Calculated properties

Task: estimate the PW91 result for NiAs-type nickel monotelluride in P6_3/mmc (-1.5% biaxial strain parallel to (0001), zero out-of-plane strain).
Answer: theoretical band gap 0.00 eV

Task: estimate the GGA-PBEsol result for NbVO5 in Cm (-1.2% biaxial strain parallel to (001)).
Answer: longest distance from Nb to its first shell of neighbours 2.256 Å and strain normal to the (001) plane 1.233 %

Task: estimate the GGA-PBEsol result for HgAlGaS4 in P2 (+4.5% shear deformation between [010] and [100]) (remark: doubtful).
Answer: hole mass (harmonic mean over directions) 0.508 m_e

Task: estimate the GGA-PBEsol result for Fe5Co6Pt2Ni in P4mm (ε_[110] = -1.5%, uniaxial).
Answer: magnetic moment 1.79 μB per atom

Task: estimate the GGA-PBEsol result for TaNb2W3 in P2/m.
Answer: volume 16.5 Å³ per atom

Task: estimate the PET-MAD-S 1.6 (machine-learned potential) result for Mg3CdF8 in Pm-3m.
Answer: formation energy -3.37 eV per atom

Q: What does MACE-MPA-0+D3(BJ) (machine-learned potential) give for GaAl3O6 in R-3 (+1% biaxial strain in the (0001) plane)?
A: The volume is 9.6 Å³ per atom.

Task: estimate the LDA result for NiSi in Pmmn (+2.4% biaxial strain in the (100) plane).
Answer: volume 11.1 Å³ per atom
In experiments on unstrained NiSi (Pnma), the volume is 12.09 Å³/atom (diffraction).

Task: estimate the PET-OMat-S (machine-learned potential) result for MgCd2CuS4 in P3m1.
Answer: volume 23.2 Å³ per atom

Q: What does PET-OMat-S (machine-learned potential) give for La2NiSiO6 in P4/mmm (6 GPa)?
A: The volume is 10.9 Å³ per atom.

Q: What does GGA-PBEsol give for rutile WO2 in P42/mnm (-2.4% biaxial strain in the (001) plane)?
A: The strain normal to the (001) plane is 1.902 %.

Q: What does LDA give for LiBr in I4/mmm (on the lattice of LiCl) (remark: without LO-TO splitting)?
A: The highest zone-center phonon is 396 cm⁻¹.
Measurements on LiBr (Fm-3m) find a highest zone-centre phonon of 170 cm⁻¹ (film, far-infrared transmission).

Q: What does GGA-PBEsol give for In2GeHfO7 in Cm (-1.5% biaxial strain in the (001) plane)?
A: The longest distance from Ge to its first shell of neighbours is 1.787 Å and the strain normal to the (001) plane is 1.607 %.

Task: estimate the PET-OMat-S (machine-learned potential) result for TaRuCo2 in P4/mmm.
Answer: bulk modulus 236 GPa

Task: estimate the rigid-ion Morse (force field) result for Ti3SiO8 in C2/m (+1% biaxial strain parallel to (001)).
Answer: energy relative to the unstrained cell 2.634 meV/atom and mean in-plane stress, positive in tension 4.254 GPa

Task: estimate the GGA-PBEsol result for MnNiTe2 in R-3m.
Answer: theoretical band gap 0.00 eV

Task: estimate the Stillinger-Weber (force field) result for ordered Hg0.2Cd0.8Te in I-4.
Answer: volume 33.9 Å³ per atom

Q: What does GGA-PBE give for SnHfMoSe6 in P3m1?
A: The density of states within about 0.2 eV of the Fermi level is 0.247 states/eV per atom.

Q: What does PBE+D3 give for As4O3S3 in C2?
A: The volume is 21.2 Å³ per atom.

Q: What does SevenNet-0 (machine-learned potential) give for Cs2LiSbI6 in Fm-3m (+0.75% biaxial strain parallel to (001)) (remark: without LO-TO splitting)?
A: The highest zone-center phonon is 164 cm⁻¹.

Q: What does GGA-PBEsol give for SiGe in Pmna (-2% biaxial strain in the (001) plane) (remark: without LO-TO splitting)?
A: The highest zone-center phonon is 504 cm⁻¹.
As measured, Si0.5Ge0.5 (diamond-type random alloy, Fd-3m) has a highest zone-centre phonon of 490 cm⁻¹ (film, 300 K, Raman scattering).

Task: estimate the r²SCAN result for ordered Mg0.25Cd0.375Hg0.375S in P222 (in the Mg2Cd3Hg3Se8 lattice).
Answer: mean distance to the nearest neighbour 2.608 Å and mean distance from the S site to its 4 nearest neighbours 2.645 Å

Q: What does GGA-PBE give for Ta2Se5 in Cmmm (2 GPa)?
A: The volume is 27.8 Å³ per atom.

Q: What does MACE-MPA-0 (machine-learned potential) give for ordered Sn0.5Ge1.5SiN4 in Pm?
A: The elastic Debye temperature is 537.2 K.

Task: estimate the PBE+D3 result for ordered SnGe0.5Si1.5N4 in Pm (-3% biaxial strain parallel to (001)).
Answer: theoretical smallest direct gap 1.963 eV

Q: What does r²SCAN give for PtNi2GeSi2 in Pmm2 (16 GPa)?
A: The volume is 12.1 Å³ per atom.

Q: What does vdW-DF-C09 give for Ti3WIrCu5 in Amm2 (8 GPa)?
A: The volume is 13.0 Å³ per atom.

Task: estimate the GGA-PBEsol result for tetragonal perovskite barium metatitanate (+0.75% biaxial strain parallel to (001)) (remark: without LO-TO splitting).
Answer: highest zone-center phonon 504 cm⁻¹
In the lab, unstrained BaTiO3 (P4mm) shows a highest zone-centre phonon of 515 cm⁻¹ (single crystal, Raman).

Q: What does PET-OMAD-S+D3(BJ) (machine-learned potential) give for sodium lanthanum titanate (NaLaTi2O6) in P4/mmm (+1.6% axial strain along [110] at fixed cross-section)?
A: The energy relative to the unstrained cell is 2.760 meV/atom and the uniaxial stress, positive in tension is 4.575 GPa.

Q: What does r²SCAN give for Y2CdP2Br2 in R3m (+0.75% biaxial strain parallel to (0001))?
A: The theoretical smallest direct gap is 0.854 eV.

Q: What does GGA-PBEsol give for ReRu in R-3m?
A: The density of states within about 0.2 eV of the Fermi level is 0.978 states/eV per atom and the energy relative to the P-3m1 structure is 87.56 meV/atom.

Q: What does r2SCAN+rVV10 give for NbCo2Ni in P4/mmm?
A: The density of states within about 0.2 eV of the Fermi level is 0.327 states/eV per atom, the mean Fermi velocity is 3.612 10⁵ m/s, the spin polarisation near the Fermi level is -78.03 % and the largest spin moment on one atom is 0.655 μB.